DFT results

Task: estimate the r²SCAN+U result for triclinic Zn<sub>4</sub>Cr<sub>3</sub>TiP<sub>8</sub>O<sub>28</sub> (P1, No. 1).
Answer: formation energy -2.33 eV per atom

Q: What does DFT-r2SCAN give for tetragonal Rh<sub>4</sub>ScSi<sub>2</sub> (P4<sub>2</sub>/mnm, No. 136)?
A: The formation energy is -0.87 eV per atom.

Q: What does r²SCANh give for monoclinic Cu<sub>4</sub>Al<sub>4</sub>TeO<sub>32</sub>S<sub>7</sub> (Cm, No. 8)?
A: The formation energy is -1.65 eV per atom.

Q: What does DFT-r2SCAN give for GdAu (Cmcm)?
A: The formation energy is -0.88 eV per atom.

Q: What does r²SCAN+U give for triclinic ZrNi<sub>16</sub>Si<sub>15</sub>O<sub>48</sub> (P1, No. 1)?
A: The formation energy is -2.36 eV per atom.

Task: estimate the DFT-HSE06 result for orthorhombic Zn<sub>3</sub>Rb<sub>2</sub>S<sub>4</sub> (Ibam, No. 72).
Answer: formation energy -1.10 eV per atom

Task: estimate the DFT-r2SCAN result for monoclinic AlSc<sub>2</sub>N (C2/c, No. 15).
Answer: formation energy -1.24 eV per atom

Q: What does DFT-r2SCAN give for CrB-type GaLa?
A: The formation energy is -0.69 eV per atom.

Q: What does r²SCANh give for orthorhombic Sn<sub>7</sub>MnO<sub>16</sub> (Immm, No. 71)?
A: The formation energy is -1.85 eV per atom.

Q: What does r²SCAN+rVV10 give for rhombohedral Sn<sub>4</sub>PbTe<sub>5</sub> (R-3m, No. 166)?
A: The formation energy is -0.32 eV per atom.

Task: estimate the DFT-PBEsol result for monoclinic WTa<sub>11</sub>Si<sub>24</sub> (C2, No. 5).
Answer: formation energy -0.56 eV per atom

Task: estimate the DFT-HSE06 result for monoclinic La<sub>5</sub>O<sub>2</sub>NS<sub>4</sub> (C2/m, No. 12).
Answer: formation energy -2.69 eV per atom

Q: What does DFT-r2SCAN give for cubic VRa<sub>6</sub>O<sub>8</sub> (Fm-3m, No. 225)?
A: The formation energy is -2.50 eV per atom.

When CuLiO (I4/mmm) is measured, the formation enthalpy is -391.9 kJ/mol (powder, 298 K, oxide melt drop solution calorimetry).
Q: What does DFT-HSE06 give for tetragonal CuLiO (I4/mmm, No. 139)?
A: The formation energy is -1.26 eV per atom.

Task: estimate the DFT-r2SCAN result for tetragonal Tc<sub>2</sub>Zr<sub>3</sub>Mg (P4/mmm, No. 123).
Answer: formation energy -0.30 eV per atom

Task: estimate the r²SCAN+rVV10 result for MgCdTeS (P3m1).
Answer: formation energy -0.96 eV per atom

Q: What does DFT-r2SCAN give for orthorhombic Al<sub>2</sub>PtMg (Cmcm, No. 63)?
A: The formation energy is -0.77 eV per atom.

Task: estimate the DFT-r2SCAN result for orthorhombic ordered Ge<sub>0.125</sub>Si<sub>0.875</sub>O<sub>2</sub> (Immm, No. 71).
Answer: formation energy -2.73 eV per atom

Q: What does r²SCAN+rVV10 give for orthorhombic TaCu<sub>2</sub>KSe<sub>4</sub> (Ama2, No. 40)?
A: The formation energy is -0.83 eV per atom.

Q: What does DFT-r2SCAN give for rhombohedral Sc<sub>4</sub>Ca<sub>3</sub>O<sub>9</sub> (R3, No. 146)?
A: The formation energy is -3.55 eV per atom.

Q: What does optB86b-vdW give for monoclinic SiSeS (P2<sub>1</sub>/c, No. 14)?
A: The formation energy is -0.53 eV per atom.

Task: estimate the vdW-DF3-opt2 result for trigonal Bi<sub>4</sub>As<sub>2</sub>S<sub>3</sub> (P-3m1, No. 164).
Answer: formation energy -0.20 eV per atom

Task: estimate the r²SCAN+rVV10 result for tetragonal Ti<sub>2</sub>Ba<sub>3</sub>O<sub>7</sub> (I4/mmm, No. 139).
Answer: formation energy -3.41 eV per atom

Task: estimate the DFT-r2SCAN result for Cs2RuO4 (Pnma).
Answer: formation energy -1.50 eV per atom

Q: What does DFT-r2SCAN give for Zr5AuSb3 (P63/mcm)?
A: The formation energy is -0.83 eV per atom.

Q: What does DFT-r2SCAN give for monoclinic BiLuSrBaO<sub>6</sub> (Pc, No. 7)?
A: The formation energy is -2.66 eV per atom.

Task: estimate the DFT-r2SCAN result for triclinic WYN<sub>2</sub> (P-1, No. 2).
Answer: formation energy -1.05 eV per atom

Task: estimate the DFT-r2SCAN result for rhombohedral SnTi<sub>9</sub>Sc<sub>8</sub>B<sub>36</sub> (R-3m, No. 166).
Answer: formation energy -0.91 eV per atom

Q: What does r²SCAN+D4 give for trigonal AuGeTe (P-3m1, No. 164)?
A: The formation energy is 0.14 eV per atom.

Task: estimate the DFT-r2SCAN result for triclinic Ta<sub>8</sub>Zr<sub>7</sub>MgC<sub>16</sub> (P-1, No. 2).
Answer: formation energy -0.81 eV per atom

Task: estimate the DFT-r2SCAN result for Sc15GaTa16O64 (C2).
Answer: formation energy -3.43 eV per atom

Q: What does r²SCANh give for monoclinic Zn<sub>24</sub>Hg<sub>7</sub>CaS<sub>32</sub> (Cm, No. 8)?
A: The formation energy is -0.88 eV per atom.